Q: What does PBEsol give for rutile germanium oxide ((001) in-plane biaxial strain of -3.6%)?
A: The shear modulus (Hill average) is 141.7 GPa, the Young's modulus (Hill average) is 366.8 GPa, the elastic constant C11 is 379.8 GPa, the elastic constant C12 is 274.2 GPa and the elastic constant C13 is 213.2 GPa.
Measurements on unstrained GeO2 (P42/mnm) find a C11 of 337.2 GPa (single crystal, ultrasonics) and a C13 of 187.4 GPa (single crystal, ultrasonics). Measurements on unstrained GeO2 (rutile structure, P42/mnm) find a C12 of 188.2 GPa (298 K). Measurements on unstrained GeO2 (tetragonal, P42/mnm) find a shear modulus of 150 GPa and a Young's modulus of 378 GPa (isotropic average).

Q: What does LDA give for rock-salt PbSe (space group Fm-3m)?
A: The shear modulus (Hill average) is 31.68 GPa, the Young's modulus (Hill average) is 80.83 GPa, the elastic constant C11 is 152.0 GPa, the elastic constant C12 is 14.18 GPa, the elastic constant C44 is 17.69 GPa and the Poisson's ratio (Hill average) is 0.276.
When PbSe (Fm-3m) is measured, the shear modulus is 25.3 GPa (rock salt, ultrasonic sound velocity), the Young's modulus is 64.3 GPa (polycrystal, resonant ultrasound spectroscopy), the C11 is 123.7 GPa (300 K), the C12 is 19.8 GPa (rock salt, 195.8 K), the C44 is 15.9 GPa (300 K) and the Poisson's ratio is 0.291 (isotropic average of measured elastic constants).

Q: What does PET-OMAD-S (machine-learned potential) give for Hf₂TaC₂N (space group #156)?
A: The shear modulus (Hill average) is 166.0 GPa, the Young's modulus (Hill average) is 410.9 GPa, the elastic constant C11 is 474.4 GPa, the elastic constant C12 is 139.5 GPa, the elastic constant C13 is 171.3 GPa and the elastic constant C33 is 433.5 GPa.

Q: What does PBEsol give for rock salt magnesium selenide (sheared by +3.6% between the [110] and [001] axes)?
A: The shear modulus (Hill average) is 44.30 GPa, the Young's modulus (Hill average) is 108.3 GPa, the energy relative to the unstrained cell is 3.518 meV/atom, the shear stress is 1.546 GPa and the Poisson's ratio (Hill average) is 0.223.

Task: estimate the PET-OMAD-S (machine-learned potential) result for alpha-Zr (space group P63/mmc) (at 3 GPa).
Answer: shear modulus (Hill average) 27.90 GPa, Young's modulus (Hill average) 76.41 GPa, elastic constant C11 128.7 GPa, elastic constant C12 77.37 GPa, elastic constant C13 74.95 GPa and elastic constant C33 169.2 GPa
In experiments on Zr (P63/mmc) at ambient pressure, the shear modulus is 36.3 GPa (sound velocities), the C13 is 67 GPa (single crystal) and the C33 is 164.8 GPa (single crystal, ultrasonic). In experiments on Zr (hcp, P63/mmc) at ambient pressure, the Young's modulus is 96 GPa and the C12 is 73.04 GPa (single crystal, 298 K). In experiments on Zr (α (hcp), P63/mmc) at ambient pressure, the C11 is 143.68 GPa (single crystal, 298 K, adiabatic).

Q: What does PET-OMat-S (machine-learned potential) give for GaBP₂ (space group #115)?
A: The shear modulus (Hill average) is 75.67 GPa, the Young's modulus (Hill average) is 184.7 GPa, the elastic constant C11 is 214.1 GPa, the elastic constant C12 is 39.75 GPa, the elastic constant C13 is 69.39 GPa and the elastic constant C33 is 207.9 GPa.

Task: estimate the PBE result for zinc blende ZnSe (under an applied pressure of 3 GPa).
Answer: shear modulus (Hill average) 27.38 GPa, Young's modulus (Hill average) 72.74 GPa, elastic constant C11 92.92 GPa, elastic constant C12 59.61 GPa and elastic constant C44 38.19 GPa
As measured, ZnSe (F-43m) at ambient pressure has a shear modulus of 29.1 GPa and a Young's modulus of 70.3 GPa. As measured, ZnSe (cubic, F-43m) at ambient pressure has a C12 of 48.81 GPa (single crystal, 298 K, constant E) and a C44 of 39.84 GPa (single crystal, 300 K, ultrasonic). As measured, ZnSe (zincblende, F-43m) at ambient pressure has a C11 of 90 GPa (298 K).

Q: What does PET-OMAD-S (machine-learned potential) give for Al₃BN₄ (space group #215)?
A: The shear modulus (Hill average) is 159.2 GPa, the Young's modulus (Hill average) is 385.8 GPa, the highest zone-centre vibration of the computed cell is 773.4 cm⁻¹, the energy of mixing from BN and AlN in the F-43m structure is 212.6 meV/atom, the Poisson's ratio (Hill average) is 0.211 and the Vickers hardness (empirical estimate) is 24.04 GPa.

Task: estimate the PBEsol result for cristobalite-type boron orthophosphate (under an applied pressure of 4 GPa).
Answer: shear modulus (Hill average) 62.97 GPa, Young's modulus (Hill average) 146.1 GPa, elastic constant C11 156.9 GPa, elastic constant C12 -25.50 GPa and elastic constant C13 62.92 GPa

Task: estimate the PET-OMAD-S (machine-learned potential) result for β-brass (CuZn) (space group Pm-3m).
Answer: shear modulus (Hill average) 31.09 GPa, Young's modulus (Hill average) 86.01 GPa, elastic constant C11 125.8 GPa, elastic constant C12 120.9 GPa, elastic constant C44 92.28 GPa and Poisson's ratio (Hill average) 0.383
In the lab, it shows a shear modulus of 36.9 GPa (298 K, Hill average of single-crystal elastic constants, ultrasonic), a C11 of 129 GPa (298 K, adiabatic), a C12 of 109.7 GPa (single crystal), a C44 of 82.4 GPa (bcc, single crystal, ordered) and a Poisson's ratio of 0.356 (298 K, adiabatic, Hill average of single-crystal elastic constants, ultrasonic). In the lab, CuZn (bcc) shows a Young's modulus of 98.067 GPa (polycrystal).

Task: estimate the PBEsol result for AlBN₂ (space group #115) ((001) in-plane biaxial strain of +1.5%).
Answer: shear modulus (Hill average) 174.7 GPa, Young's modulus (Hill average) 424.6 GPa, elastic constant C11 514.5 GPa, elastic constant C12 41.68 GPa and elastic constant C13 166.0 GPa

Task: estimate the PET-OMAD-S (machine-learned potential) result for rock-salt HfC (space group Fm-3m).
Answer: shear modulus (Hill average) 160.0 GPa, Young's modulus (Hill average) 388.8 GPa, elastic constant C11 513.5 GPa, elastic constant C12 84.03 GPa, elastic constant C44 131.2 GPa and Poisson's ratio (Hill average) 0.215
In experiments on HfC (Fm-3m), the shear modulus is 193 GPa (300 K), the Young's modulus is 425 GPa (face-centered cubic), the C11 is 500 GPa, the C12 is 114 GPa (B1 NaCl, 298 K), the C44 is 180 GPa and the Poisson's ratio is 0.18 (cubic).

Q: What does PET-OMAD-S (machine-learned potential) give for B2 ScIr?
A: The shear modulus (Hill average) is 64.03 GPa, the Young's modulus (Hill average) is 170.0 GPa, the elastic constant C11 is 218.1 GPa, the elastic constant C12 is 137.0 GPa, the elastic constant C44 is 86.97 GPa and the Poisson's ratio (Hill average) is 0.327.

Task: estimate the PBEsol result for HgPb₃F₈ (space group #221).
Answer: shear modulus (Hill average) 22.48 GPa, Young's modulus (Hill average) 61.87 GPa, highest zone-centre vibration of the computed cell 332.7 cm⁻¹, energy of mixing from PbF2 and HgF2 in the Fm-3m structure -3.148 meV/atom, Poisson's ratio (Hill average) 0.376 and longitudinal speed of sound in a polycrystal 3.693 km/s

Task: estimate the CHGNet 0.3.0 (machine-learned potential) result for cubic scandium(III) nitride.
Answer: shear modulus (Hill average) 66.87 GPa, Young's modulus (Hill average) 177.5 GPa, elastic constant C11 240.6 GPa, elastic constant C12 136.7 GPa, elastic constant C44 79.16 GPa and Poisson's ratio (Hill average) 0.327

Q: What does PET-OMAD-S (machine-learned potential) give for Al₂GaN₃ (space group #139)?
A: The shear modulus (Hill average) is 182.9 GPa, the Young's modulus (Hill average) is 441.9 GPa, the elastic constant C11 is 556.0 GPa, the elastic constant C12 is 30.52 GPa, the elastic constant C13 is 176.3 GPa and the elastic constant C33 is 391.6 GPa.